compound; symmetry; system; experiment; theory; remark; result
MgMnO3; R-3; -; -; SevenNet-0 (machine-learned potential); not the ground state; bulk modulus 148 GPa
Mn3Co3Pt2; P4mm; -2.4% uniaxial strain along [110]; -; PET-OMat-S (machine-learned potential); not the ground state; average volume per atom 13.0 Å^3/atom
NbMoSi4; Cmme; -; -; PBE; -; ΔHf -0.47 eV/atom
BiSbSe3; -; 2D sheet, +0.75% in-plane biaxial strain; -; r²SCAN+D4; doubtful; E_vac − E_CBM 5.09 eV
Fe2CoIn; P4/mmm; -; -; PBE; -; "elastic constant C12 149.8 GPa; elastic constant C13 109.6 GPa; elastic constant C33 212.1 GPa; elastic constant C44 80.69 GPa; largest on-site spin moment 2.567 μ_B; νH 0.329"
tetradymite-type Sb2SeTe2; -; +2% (0001) biaxial strain, out-of-plane dimension fixed; unstrained Sb2SeTe2 (R-3m): band gap 0.34 eV (296 K, optical transmission); HSE06; doubtful: the step to a band edge, which was taken from another method's bands, may not hold here; calculated energy band gap 0.00 eV
MgZn5Se3Te3; P3m1; -; -; PBE+U; -; calculated minimum direct band gap 0.824 eV
anatase-type zirconium dioxide; -; -; -; PBEsol; -; effective mass of electrons 0.61 m_e
HfZrTiN3; P3m1; +3% biaxial strain in the (0001) plane; -; PBEsol; -; "lattice parameter along the a axis 3.230 Å; unit-cell parameter c 7.460 Å; calculated density 8.858 g/cm^3; ⟨dNN⟩ 2.219 Å; shortest Zr–X distance (X in the first shell) 2.257 Å; distance from Zr to its farthest first-shell neighbor 2.314 Å"
InRuSn4; I4/mcm; -; -; r²SCAN; -; "elastic constant C33 127.7 GPa; elastic constant C44 5.42 GPa"
PdS (palladium(II) sulfide); P63mc; -; PdS (P42/m): formation enthalpy -75 kJ/mol; PBE; -; ΔHf -0.09 eV/atom
Y2In3N5; Immm; -; -; PBE; -; ΔHf -0.68 eV/atom
MgVOF3; C2221; -; -; PBE+U; -; total magnetic moment per atom 0.33 μB/atom
Sr2TiFeO6; P4/mmm; -; -; PBEsol; -; "average DOS within approximately ±0.2 eV of the Fermi level 0.181 states/eV per atom; spin polarization near EF -53.36 %; largest on-site spin moment 2.510 μ_B"
Cd3SnTe4; Pm-3m; -; -; PBEsol; -; ΔHf -0.28 eV/atom
WMoN2; P3m1; +3.6% uniaxial strain along [11-20], other dimensions held; -; PBEsol; doubtful; strain energy per atom 24.31 meV/atom
Sb3B5As8; Pm; -; -; PBE; doubtful: the average over energy may be far from the value at the Fermi level itself, and can even change the other way; average DOS within approximately ±0.4 eV of the Fermi level 0.180 states/eV per atom
GaAlN2; P3m1; +2% uniaxial strain along [0001]; -; PBEsol; -; mean lateral strain ε_lat -0.362 %
In4AlP2Sb3; Imm2; (001)-plane biaxial strain: -1%; -; LDA; -; "strain energy per atom 1.435 meV/atom; mean in-plane normal stress in the tension-positive convention -0.795 GPa"
GeZrO4; P21/m; uniaxial strain ε = +1% along [010]; -; PBE; -; "strain energy per atom 0.507 meV/atom; longitudinal stress in uniaxial tension (+) or compression (−) 1.636 GPa"
AlGa3B4N4Sb4; P-6m2; -; -; PBE+D3(BJ); -; ΔHf 0.55 eV/atom
tetragonal WO3; P4/ncc; -; WO3 (P21/c): formation enthalpy -842.9 kJ/mol; r²SCAN; doubtful: it includes the strain energy of another functional's geometry; ΔHf -2.25 eV/atom
HfGe2SiO8; Pm; +1.6% biaxial strain in the (001) plane; -; LDA; doubtful: it includes the strain energy of another functional's geometry; strain energy per atom 8.175 meV/atom
rutile TiO2; P42/mnm; -; volume 10.41 Å³/atom (diffraction); LDA; -; average volume per atom 10.1 Å^3/atom
Ta2O5 (tantala); Cmmm; +4.5% strain along the [001] axis, no transverse cell relaxation; unstrained Ta2O5 (Amm2): band gap 4.0 eV (powder, diffuse reflectance); PBE; -; calculated energy band gap 1.99 eV
RuNi; C2/m; same cell size and shape as RuRh; -; PBEsol; -; "average DOS within approximately ±0.2 eV of the Fermi level 1.456 states/eV per atom; mean Fermi velocity ⟨vF⟩ 2.721 10⁵ m/s; direction-averaged Drude plasma frequency 5.239 eV; (ρλ)_avg over directions 6.192 10⁻¹⁶ Ω m²"
Zr4ZnAlC2; P-6m2; -; -; PBEsol; doubtful: it includes the strain energy of another functional's geometry; ΔHf -0.64 eV/atom
AgFeO2; Cmcm; +1% uniaxial strain along [100]; -; HSE03; -; largest on-site spin moment 4.048 μ_B
GdBN2; R-3c; -; a = 11.932, c = 6.736 Å (rhombohedral, X-ray diffraction); PBE+U; -; "lattice parameter along the a axis 11.96 Å; unit-cell parameter c 6.799 Å"
Fe5Pt3Ni2; P4/mmm; -; -; PET-OMat-S (machine-learned potential); -; average volume per atom 12.6 Å^3/atom
8H-silicon carbide; P63mc; uniaxial strain ε = -1.6% along [1-100]; -; Tersoff (force field); -; "strain energy per atom 4.114 meV/atom; longitudinal stress in uniaxial tension (+) or compression (−) -8.181 GPa"
BaSnPCl; R3m; -; -; PBEsol; -; bulk modulus 25 GPa